In5P2As3 in R3m / DFT-PBEsol / V/N: 27 Å³ per atom
ReMoO6 in P4/mmm, +2.4% biaxial strain in the (001) plane / DFT-PBE / V/N: 14 Å³ per atom
tetragonal PdAgCu2 in P4/mmm, (001) biaxial strain, ε = +0.75% / DFT-PBEsol / V/N: 14 Å³ per atom
MnPtNi6 in Pmm2 / MACE-MPA-0 (machine-learned potential) / V/N: 12 Å³ per atom
TaVMoO8 in P1, P1 order with 80% unlike pairs / DFT-PBEsol / V/N: 13 Å³ per atom
tetragonal RuNiAl2 in P4/mmm, +3.6% strain applied along the [001] axis / DFT-PBE / V/N: 13 Å³ per atom
trigonal Rb2LiFeF6 in P-3m1 / SevenNet-0 (machine-learned potential) / V/N: 16 Å³ per atom [lab value: Rb2LiFeF6 (R-3m): volume 14.37 Å³/atom (diffraction)]
tetragonal ordered BaTi0.5Zr0.5O3 in P4/mmm, -2% strain applied along the [100] axis / PET-OMAD-S (machine-learned potential) / V/N: 13 Å³ per atom
cubic CoAl3 in Pm-3m, +3% strain applied along the [111] axis / CHGNet 0.3.0 (machine-learned potential) / V/N: 14 Å³ per atom
Ga6AlAs6Sb in Cm, at 2 GPa / PET-MAD-S 1.6 (machine-learned potential) / V/N: 23 Å³ per atom
TaWCrN3 in P3m1 / MACE-MPA-0 (machine-learned potential) / V/N: 10 Å³ per atom
orthorhombic ordered In0.8Al0.2P0.4Sb0.6 in Imm2, (001) biaxial strain, ε = -0.5% / DFT (LDA) / V/N: 29 Å³ per atom